DFT results

DFT-r2SCAN gives cubic SrVO3 (space group Pm-3m) (+4.5% shear strain between [110] and [001]) a magnetization M of 0.20 μB/atom.
DFT-r2SCAN gives CrPO4 (space group Cmcm) (at 15 GPa) a K_0 of 201 GPa.
DFT-HSE06 predicts that Ag1 Ca2 Cu1 F2 S2 (space group P-4m2) (with the lattice vectors of Sr2AgCuS2F2) has a computed minimum direct band gap of 2.085 eV and a median of the optical transition energies of 6.800 eV.
PBEsol+DMFT gives Co1 Ni1 Pd2 Sb8 (space group P-1) (-0.75% (001) biaxial strain) a largest local d moment surviving at long times in the paramagnet of 0.083 Bohr magnetons, an instantaneous d-shell moment (maximum over sites) of 1.339 Bohr magnetons and a quasiparticle mass renormalization of 1.072.
DFT-HSE06 gives Cd5SSeTe3 (space group Cm) (+4.5% biaxial strain in the (001) plane) (remark: doubtful: two programs disagree under PBEsol) an energy difference ΔE with respect to the unstrained lattice of 17.17 meV atom⁻¹.
rVV10 gives Ta4ReS10 (space group Cm) (on the lattice of Ta4ReSe10) a computed band gap of 0.00 eV.
DFT-PBEsol gives Au6 Cu2 In1 (space group Immm) a computed band gap of 0.00 eV.
DFT-HSE06 gives Cd3 Mg3 S1 Se5 (space group Cm) a computed band gap of 2.52 eV.
HSE12s gives cubic antiperovskite Ca3GeO (space group Pm-3m) (+1% (001) biaxial strain) a threshold energy for strong absorption (10 per micrometer) of 1.205 eV, a R(589 nm) of 34.25 %, a n at 589 nm of 3.343, a k at 589 nm of 1.215, a n at 193 nm of 1.169 and a k at 193 nm of 1.469.
DFT-r2SCAN gives Cd2 Hg2 Se1 Te3 (space group P3m1) a volume per atom of 34.0 A^3/atom.
SevenNet-l3i5 (machine-learned potential) predicts that Fe1 Mn1 Se3 (space group Cmc21) (remark: without LO-TO splitting) has a highest Γ-point phonon frequency of 324 cm-1.
DFT-PBEsol gives Na1 Sb1 Te2 (space group Fdd2) (remark: doubtful: the cells may differ in a second way, such as a distortion that only some of them made, so their differences needn't come from the stated change) a relative energy vs. C2/c ordering of -3.168 meV atom⁻¹.
DFT-r2SCAN gives Cr3C2 (space group Cmcm) (+1% biaxial strain in the (001) plane) a volume per atom of 8.9 A^3/atom. Measurements on unstrained Cr3C2 (Pnma) find a volume of 9.02 Å³/atom (diffraction).
BEEF-vdW predicts that Ag1 F4 Ni1 (space group P21/c) (parallel magnetic moments) has a DOS within ~0.4 eV of E_F of 0.399 states/eV per atom, a spin polarisation in the vicinity of the Fermi level of 42.75 % and a maximum site-projected spin moment of 1.230 Bohr magnetons.
DFT-r2SCAN gives B4 N3 P1 (space group Amm2) a computed band gap of 0.77 eV.
PBEsol+SOC gives B2 MnPd (space group Pm-3m) (+1.2% (001) biaxial strain) (remark: not the ground state) a computed band gap of 0.00 eV. Experimentally, unstrained MnPd (P4/mmm) has a band gap of 0 eV (metallic, no gap).